Computed values

formula  symmetry  system  functional  remark  result  measured
cubic Co$_3$Si  #221  spins alternating (111) planes  DFT (LDA)  -  density of states within about 0.4 eV of the Fermi level 1.553 states/eV per atom; largest spin moment on one atom 0.000 μB  -
tetragonal Ba$_3$Sc$_2$O$_7$  #139  -  SCAN+rVV10  doubtful: the average over energy may be far from the value at the Fermi level itself, and can even change the other way  density of states within about 0.4 eV of the Fermi level 0.940 states/eV per atom  -
V10NbW  C2/m  Immm order  BEEF-vdW  -  density of states within about 0.4 eV of the Fermi level 1.534 states/eV per atom  -
tetragonal CeAsSb  #129  on the lattice of UAsSb  PBEsol+D3(BJ)  doubtful: the average over energy may be far from the value at the Fermi level itself, and can even change the other way  density of states within about 0.4 eV of the Fermi level 1.288 states/eV per atom  -
Zr12AlGaO2  R-3  +1.5% biaxial strain in the (0001) plane, other dimensions held  DFT-PBEsol  -  density of states within about 0.4 eV of the Fermi level 0.922 states/eV per atom; energy relative to the unstrained cell 6.331 meV/atom; mean in-plane stress, positive in tension 3.625 GPa  -
tetragonal TiCoIrAl  #93  -  PBEsol+SOC  -  density of states within about 0.4 eV of the Fermi level 0.578 states/eV per atom; largest spin moment on one atom 0.936 μB; largest orbital moment on one atom, in size 0.018 μB  -
SrMn7O12  Im-3  -  AM05  -  density of states within about 0.4 eV of the Fermi level 0.301 states/eV per atom; spin polarisation near the Fermi level 14.57 %; largest spin moment on one atom 3.251 μB  -
hexagonal Zr$_3$PtNiAgAl$_3$  #190  -  r²SCAN-L  -  density of states within about 0.4 eV of the Fermi level 0.575 states/eV per atom  -
rhombohedral Al$_7$P$_2$As$_3$Bi$_2$  #160  +0.8% biaxial strain in the (0001) plane  DFT-PBEsol  -  density of states within about 0.4 eV of the Fermi level 0.088 states/eV per atom; energy relative to the unstrained cell 1.217 meV/atom; mean in-plane stress, positive in tension 1.021 GPa  -
TaHf5O12  C2/m  on the lattice of TaTi5O12  DFT-r2SCAN  -  density of states within about 0.4 eV of the Fermi level 0.228 states/eV per atom  -
trigonal Ba$_3$SrFe$_2$S$_9$  #156  -  r²SCAN+SOC  not the ground state  density of states within about 0.4 eV of the Fermi level 0.593 states/eV per atom; largest spin moment on one atom 2.950 μB; largest orbital moment on one atom, in size 0.035 μB  -
monoclinic Ni$_2$Ge$_2$TeSe  #4  -  DFT-PBEsol  -  density of states within about 0.4 eV of the Fermi level 0.330 states/eV per atom  -
orthorhombic Ca$_4$La$_4$Sb$_3$As  #38  on the lattice of Ba4La4Sb3As  DFT-PBEsol  -  density of states within about 0.4 eV of the Fermi level 0.838 states/eV per atom  -
monoclinic VPt$_4$  #12  -  DFT-r2SCAN  -  density of states within about 0.4 eV of the Fermi level 1.094 states/eV per atom; highest zone-centre vibration of the computed cell 198.2 cm⁻¹  -
monoclinic MnBPb  #11  spins 90° spiral  DFT-PBEsol  -  density of states within about 0.4 eV of the Fermi level 0.796 states/eV per atom; largest spin moment on one atom 2.020 μB; energy relative to the parallel start 74.89 meV per Mn atom  -
orthorhombic TiIrSi  #62  -  rSCAN  -  density of states within about 0.4 eV of the Fermi level 0.599 states/eV per atom  -
monoclinic Cu$_4$Rh$_2$NiAl$_7$  #12  -  DFT-r2SCAN  -  density of states within about 0.4 eV of the Fermi level 0.257 states/eV per atom  -
cubic Ir$_2$ZnAl  #225  -  DFT-PBEsol  doubtful  density of states within about 0.4 eV of the Fermi level 0.269 states/eV per atom  -
monoclinic Sr$_2$Mg$_2$ZnAu$_3$Ga$_4$  #8  -  MS-B86bl  doubtful  density of states within about 0.4 eV of the Fermi level 0.334 states/eV per atom  -
orthorhombic Hf$_3$TiTa$_4$Si$_4$  #38  -1% uniaxial strain along [010]  DFT-r2SCAN  -  density of states within about 0.4 eV of the Fermi level 0.454 states/eV per atom; energy relative to the unstrained cell 1.958 meV/atom; uniaxial stress, positive in tension -3.614 GPa  -
tetragonal PtTi  #123  -  EV93  -  density of states within about 0.4 eV of the Fermi level 0.969 states/eV per atom  -
tetragonal Pt$_4$NiAg  #123  spins ferromagnetic  DFT-r2SCAN  -  density of states within about 0.4 eV of the Fermi level 0.895 states/eV per atom; spin polarisation near the Fermi level -18.22 %; largest spin moment on one atom 1.043 μB  -
trigonal TaPt$_4$S$_6$Se$_4$  #156  -  rev-vdW-DF2  -  density of states within about 0.4 eV of the Fermi level 0.261 states/eV per atom  -
trigonal Hf$_3$TiBi$_2$As$_2$  #164  P-3m1 order with 0% unlike pairs  DFT-PBEsol  -  density of states within about 0.4 eV of the Fermi level 0.351 states/eV per atom; energy relative to the P3m1 order 3.289 meV/atom  -
tetragonal BaSr$_2$CaMg$_4$Co$_4$Sn$_8$  #139  on the lattice of BaSr2CaMg4Co4Ga8  DFT-PBEsol  -  density of states within about 0.4 eV of the Fermi level 0.469 states/eV per atom  -
tetragonal Ca$_3$Fe$_2$O$_4$Cl$_2$  #139  on the lattice of Sr3Fe2O4Cl2  DFT-r2SCAN  -  density of states within about 0.4 eV of the Fermi level 0.178 states/eV per atom; spin polarisation near the Fermi level -59.17 %; largest spin moment on one atom 3.474 μB  -
trigonal neptunium trihydride  #164  -  AM05+SOC  -  density of states within about 0.4 eV of the Fermi level 1.055 states/eV per atom; largest spin moment on one atom 3.090 μB; largest orbital moment on one atom, in size 2.962 μB  -
Mn4Rh4CuIr3Si4  P-43m  -  HISS  -  density of states within about 0.4 eV of the Fermi level 0.209 states/eV per atom; spin polarisation near the Fermi level 36.81 %; largest spin moment on one atom 4.125 μB  -
orthorhombic TaMnIr$_2$  #47  at 2 GPa  MGGAC  not the ground state; doubtful: the run may have ended in a false, metastable or unconverged electronic or spin state  density of states within about 0.4 eV of the Fermi level 0.637 states/eV per atom; spin polarisation near the Fermi level 2.14 %; largest spin moment on one atom 3.304 μB  -
tetragonal Nb$_2$MnAu$_9$  #123  -  optPBE-vdW  -  density of states within about 0.4 eV of the Fermi level 1.312 states/eV per atom; spin polarisation near the Fermi level -13.30 %; largest spin moment on one atom 4.153 μB  -
TiNb3S8  P-3m1  -2% biaxial strain in the (0001) plane  r²SCAN+D3(BJ)  -  density of states within about 0.4 eV of the Fermi level 0.442 states/eV per atom; energy relative to the unstrained cell 10.76 meV/atom; mean in-plane stress, positive in tension -4.480 GPa  -
HfFe6Ge6  P6/mmm  -2.4% biaxial strain in the (10-10) plane  SCAN  -  density of states within about 0.4 eV of the Fermi level 0.539 states/eV per atom; spin polarisation near the Fermi level -18.52 %; largest spin moment on one atom 2.184 μB  unstrained HfFe6Ge6 (P6/mmm): ordered moment = 1.9 μB (for Fe, powder neutron diffraction at low temperature)